Cs2Mg2W3O12 (P213): calculated and measured properties

Volume
- calculated, r2SCAN: 17.1 Å³/atom
- calculated, HSE06: 17.44 Å³/atom
- calculated, r²SCAN+rVV10: 16.68 Å³/atom
- calculated, r²SCAN+U: 17.12 Å³/atom
- expt.: 16.94 Å³/atom (296 K, diffraction)